Calculated properties

formula	space group	case	theory	enthalpy of formation [eV/atom]	experiment
Hf2ReCu	Fm-3m, no. 225	-	r2SCAN+rVV10	-0.30	-
BiSbBr4Cl2	C2	-	optB86b-vdW	-0.80	-
YNb3N6	Cm	-	r2SCAN	-1.21	-
Cs2Pd3PtSb4	P2, no. 3	-	r2SCAN+rVV10	-0.55	-
Cu3Au-type Pt3Zn	-	-	PBE	-0.32	-
Ni21Sn2P6	Fm-3m, no. 225	-	r2SCAN	-0.40	-
BaNbF6	R-3m, no. 166	-	r2SCAN	-3.66	-
Pb4SF6	P-43m, no. 215	-	r2SCAN	-2.12	-
HgAsO3	P-31m, no. 162	-	r2SCAN+rVV10	-1.09	-
BaCO3	R-3c	-	r2SCAN	-2.38	BaCO3 (witherite, Pnma): formation enthalpy = -2.5212 eV/atom (298 K)
HfSiS	P4/nmm, no. 129	-	r2SCAN	-1.26	-
Co4Zn5Ge3	P4mm, no. 99	-	PBEsol	-0.12	-
L12 yttrium trialuminide	-	-	r2SCAN	-0.44	YAl3 (P63/mmc): formation enthalpy = -185.6 kJ/mol (Calvet calorimetry)
La2AlGe	I-4m2, no. 119	-	PBE	-0.63	-
Ti4B8H	Fmm2	no spin	r2SCAN	-0.90	-
RbSiHSe	C2/m, no. 12	-	r2SCAN+rVV10	-0.70	-
UIn3	Pm-3m	-	r2SCAN	-0.31	formation enthalpy = -63.7 kJ/mol (AuCu3 type, 298 K, dynamic differential calorimetry)
SrCd2Br6	R-3, no. 148	-	rev-vdW-DF2	-1.28	-
Ir6Ga2B	Fm-3m, no. 225	-	r2SCAN	-0.18	-
Sr3Be4N4Te	I4/mcm	-	r2SCAN	-1.33	-
CsSiHS	P2_1/m, no. 11	-	r2SCAN+rVV10	-0.77	-
Na3Cu3Se2S	Cmcm, no. 63	-	r2SCAN+rVV10	-0.74	-
M'-type yttrium tantalate	-	-	r2SCAN	-3.56	formation enthalpy = -2067 kJ/mol, or -3.571 eV/atom (M' monoclinic, powder, 298 K, oxide melt solution calorimetry with literature oxide enthalpies)
gamma-magnesium orthosilicate	-	-	r2SCAN	-3.02	formation enthalpy = -3.15 eV/atom (298.15 K)